Q: What does DFT (PBEsol) give for the (110) surface of HfNiSi in F-43m (thickness t = 10.1 Å)?
A: The ⟨dNN⟩ is 2.405 angstrom, the separation of the film's two opposite outermost atomic planes is 8.162 angstrom and the shortest interatomic distance d_min is 2.338 angstrom.

Task: estimate the WC result for Al_Fe in FeCo2Ni in P4/mmm (x_Al = 25%).
Answer: density of electronic states g(E) within roughly 0.4 eV on either side of the Fermi level 1.000 states/eV per atom, spin polarization near EF -51.98 %, M_tot per cell 21.61 μ_B and maximum atom-resolved spin moment 2.557 μ_B

Task: estimate the DFT (PBEsol) result for Fe_Co in V6IrCo in Pm-3 (1 of 4 replaced).
Answer: length of lattice vector a 4.668 angstrom, mean distance between the dopant and its 12 nearest neighbours 2.592 angstrom and volumetric strain based on volume per atom 0.025 %

Task: estimate the DFT-LDA result for a neutral C vacancy (site 1 of 2) in WC in R3m (28-atom cell, C-rich) (remark: doubtful: it includes the strain energy of another functional's geometry).
Answer: defect formation energy 0.33 eV

Task: estimate the r2SCAN meta-GGA result for Nb_Ti in TiAl in P-3m1 (1 of 18 replaced).
Answer: density of electronic states g(E) within roughly 0.4 eV on either side of the Fermi level 0.746 states/eV per atom

Task: estimate the SevenNet-l3i5 (machine-learned potential) result for HfSiO4 in I41md.
Answer: formation energy per atom -2.91 eV per atom
Measurements on HfSiO4 (I41/amd) find a formation enthalpy of -2050 kJ/mol, or -3.542 eV/atom (powder, 298 K, drop solution calorimetry).

Q: What does r2SCAN+D3(BJ) give for Cl substituting for S in TaMoS2Se2 in P-6m2 (1 in 8)?
A: The length of lattice vector a is 3.306 angstrom, the unit-cell edge length c is 12.67 angstrom, the mean distance between the dopant and its 3 nearest neighbours is 2.581 angstrom and the volumetric strain based on volume per atom is 0.292 %.

Task: estimate the DFT (PBE) result for the (001) surface of FeB-type TiSi (thickness t = 7.4 Å) (remark: doubtful: it includes the strain energy of another functional's geometry).
Answer: E_surf 2.52 J m-2

Q: What does DFT-LDA give for a (11-20)-oriented film of BaSi2 (thickness ≈ 10 Å, Sr substituted for the outermost Ba)?
A: The calculated band gap is 0.00 eV.

Task: estimate the MACE-MPA-0 (machine-learned potential) result for the (110) surface of RuFe2Pd in P4/mmm (6.3 Å film) (remark: not the ground state).
Answer: E_surf 1.72 J m-2

Task: estimate the DFT (PBEsol) result for Se_Sb (next to 1 Cd and 3 Sn) in CdSnSb2 in R3m (1 of 14 replaced).
Answer: density of electronic states g(E) within roughly 0.4 eV on either side of the Fermi level 0.286 states/eV per atom

Q: What does DFT (PBEsol) give for the (110) surface of Nowotny–Juza LiZnN (thickness t = 5.2 Å)?
A: The electron affinity is 3.34 eV.

Task: estimate the DFT (PBEsol) result for the (11-20) surface of MgPb2 in P-6m2 (thickness t = 5.2 Å).
Answer: E_surf 0.44 J m-2

Q: What does HSEsol give for neutral As_In (next to 1 As and 3 Sb) in In3Ga2As3Sb2 in Cm (simulation box of 30 atoms) (remark: doubtful: the k-mesh, or the interpolation on it, may be too coarse)?
A: The M_tot per cell is 0.497 μ_B and the maximum atom-resolved spin moment is 0.075 μ_B.

Task: estimate the GW (G₀W₀@PBE) result for diamond cubic Si in Fd-3m.
Answer: calculated band gap 1.10 eV
Experimentally, it has a band gap of 1.11 eV (300 K).

Task: estimate the r2SCAN meta-GGA result for W_Ta in TaNb2N3 in Amm2 (x_W = 20%).
Answer: density of electronic states g(E) within roughly 0.4 eV on either side of the Fermi level 0.078 states/eV per atom